Calculated properties

Crystal & Symmetry & expt. & Theory & Theoretical band gap [eV] \\
\hline
monoclinic Li$_{2}$ThO$_{3}$ (lithium thorium oxide) & C2/c & - & DFT-HSE06 & 4.86 \\
rhombohedral Sc$_{2}$CBr & R3m & - & DFT-r2SCAN & 0.00 \\
RaFe2AsP & I4mm & - & DFT-r2SCAN & 0.00 \\
orthorhombic LaMnAsO & Cmcm & LaMnAsO (tetragonal, P4/nmm): band gap 1.07 eV (ceramic, DC resistivity) & r²SCAN+rVV10 & 0.00 \\
tetragonal SrZn(CO$_{3}$)$_{2}$ & P-4n2 & - & DFT-HSE06 & 5.55 \\
tetragonal ZnTh(BO$_{3}$)$_{2}$ & I-42d & - & DFT-HSE06 & 5.73 \\
tetragonal MnCl (manganese chloride) & I4/mmm & - & r²SCAN+U+rVV10 & 0.55 \\
tetragonal Mn$_{6}$CrO$_{7}$ (manganese chromium oxide) & I-4m2 & - & DFT-r2SCAN & 0.00 \\